Simulation summary

Calculations on diamond cubic Si in Fd-3m with WC yield a volume of 20.4 Å3/atom. In experiments on it, the volume is 20.02 Å³/atom (300 K, diffraction).
With r2SCAN+D3(BJ), we obtain for orthorhombic MgZnHgTe3 in Imm2, No. 44 a volume of 31.9 Å3/atom.
Calculations on β-Ga2O3 in C2/m with PET-OMat-S (machine-learned potential) yield a volume of 11.0 Å3/atom. Experimentally, Ga2O3 (C2/m) has a volume of 10.44 Å³/atom (273 K, diffraction).
With DFT (PBEsol), we obtain for zinc blende HgSe in F-43m, No. 216 a volume of 29.0 Å3/atom. When HgSe (F-43m) is measured, the volume is 28.15 Å³/atom (diffraction).
Calculations on SiGe in Iba2 with r2SCAN meta-GGA yield a volume of 19.6 Å3/atom.
With DFT (PBEsol), we obtain for tetragonal HfVO4 in P-421m, No. 113 a volume of 11.0 Å3/atom.
Calculations on trigonal ordered Si0.25Ge0.75 in P3m1, No. 156 with Tersoff (force field) yield a volume of 21.9 Å3/atom.
Calculations on Mg4Si3GeN8 in P1 with DFT-LDA yield a volume of 10.7 Å3/atom.